{"formula": "YLuSb", "sg": "P4/nmm", "xc": "DFT (LDA)", "remark": "doubtful: it includes the strain energy of another functional's geometry", "E_form [eV atom⁻¹]": -0.9}
{"formula": "FeSi2", "sg": "Cmce", "case": "-1.5% biaxial strain in the (100) plane", "xc": "DFT-HSE06", "calculated min. direct gap [eV]": 1.768, "E_strain [meV per atom]": 8.966, "⟨σ∥⟩ (tension positive) [GPa]": -8.144, "observed": "unstrained FeSi2 (Cmce): smallest direct gap 0.83 eV"}
{"formula": "Pb5SnSe6", "sg": "P-3m1", "case": "+3% strain applied along the [0001] axis", "xc": "DFT-HSE06", "mean atomic volume [Å^3/atom]": 29}
{"formula": "rhombohedral GeTe", "case": "applied [1-100]–[11-20] shear of +3%", "xc": "OFR2", "E_strain [meV per atom]": 3.395, "shear stress τ [GPa]": 1.279}
{"formula": "Mg3Lu4Al", "sg": "P4/mmm", "case": "+2.4% biaxial strain in the (001) plane", "xc": "DFT-HSE06", "mean atomic volume [Å^3/atom]": 26}
{"formula": "TiNi4Zn2Ge", "sg": "P4/mmm", "case": "P4/mmm order with 67% unlike pairs", "xc": "DFT-HSE06", "electronic density of states near the Fermi level (within about 0.4 eV) [states/eV per atom]": 0.375}
{"formula": "InAl4NSb4", "sg": "R3m", "xc": "PET-OMat-S (machine-learned potential)", "mean atomic volume [Å^3/atom]": 27}
{"formula": "C28F14O6", "sg": "P21/c", "xc": "PBEsol+D3", "remark": "doubtful: it includes the strain energy of another functional's geometry", "E_form [eV atom⁻¹]": -0.6}
{"formula": "Ba2SrRu3O9", "sg": "R-3m", "xc": "DFT-r2SCAN", "mean atomic volume [Å^3/atom]": 13}
{"formula": "C28H24N2O4Te4", "sg": "P-1", "xc": "HSE06+D3", "mean atomic volume [Å^3/atom]": 12}
{"formula": "Ti3SSe2Te3", "sg": "P3m1", "xc": "rMS-RPBEl", "remark": "doubtful: it includes the strain energy of another functional's geometry", "E_form [eV atom⁻¹]": -0.9}
{"formula": "Ti3VAu2", "sg": "Cm", "xc": "DFT-PBEsol", "electronic density of states near the Fermi level (within about 0.2 eV) [states/eV per atom]": 0.928}
{"formula": "KLiPb2S3", "sg": "Cm", "xc": "DFT-HSE06", "CBM effective mass [m0]": 0.64}
{"formula": "δ-TaNi3", "case": "biaxial ε∥ = -0.5%, (001) plane", "xc": "PET-OMAD-S (machine-learned potential)", "mean atomic volume [Å^3/atom]": 12, "observed": "unstrained TaNi3 (Pmmn): volume 12.22 Å³/atom (diffraction)"}
{"formula": "AgCuIn2Se4", "sg": "I-42m", "xc": "MACE-MPA-0 (machine-learned potential)", "remark": "without LO-TO splitting", "maximum zone-center phonon frequency (no LO-TO splitting) [1/cm]": 188}
{"formula": "B2PN", "sg": "I-42d", "xc": "PBEsol+D3(BJ)", "directionally averaged hole effective mass (harmonic mean) [m0]": 0.730}